DFT results

compound, space group, measured, theory, "superconducting critical temperature Tc (isotropic Migdal–Eliashberg, r2SCAN) [K]"
tin monophosphide (SnP), I4mm, SnP (Fm-3m): superconducting temperature = 2.8 K, isotropic Eliashberg theory in r2SCAN, 0.2
actinium arsenide Ac4As3, Pm-3m, -, isotropic Eliashberg theory in r2SCAN, 0.0
calcium nickel copper phosphide CaNiCuP2, P4/nmm, -, isotropic Eliashberg theory in r2SCAN, 0.0
Nb3C2Se, P63/mmc, -, isotropic Eliashberg theory in r2SCAN, 1.3
magnesium molybdenum nitride MgMo2N3, P6_3/mmc, -, isotropic Eliashberg theory in r2SCAN, 0.7
intermetallic Co2Be9Al, P-4m2, -, isotropic Eliashberg theory in r2SCAN, 0.0
Hf6Se2S, P-3m1, -, isotropic Eliashberg theory in r2SCAN, 0.0
magnesium silver boride Mg2AgB3, Cmcm, -, isotropic Eliashberg theory in r2SCAN, 0.6
intermetallic TaNiPt2, I4/mmm, -, isotropic Eliashberg theory in r2SCAN, 0.0
molybdenum carbide Mo3C2, C2/m, "Mo3C2 (hexagonal, P63/mmc): superconducting temperature = 8 K", isotropic Eliashberg theory in r2SCAN, 20.7
Zr4Mo4GeSiC6, P-6m2, -, isotropic Eliashberg theory in r2SCAN, 23.2
zirconium molybdenum germanide ZrMoGe4, P4/mmm, -, isotropic Eliashberg theory in r2SCAN, 1.6
LaBi2, Cmce, -, isotropic Eliashberg theory in r2SCAN, 0.0
Cu3GeSe4, I-42m, -, isotropic Eliashberg theory in r2SCAN, 0.0
antifluorite dirhodium phosphide, -, superconducting temperature = 1.3 K (C1), isotropic Eliashberg theory in r2SCAN, 0.0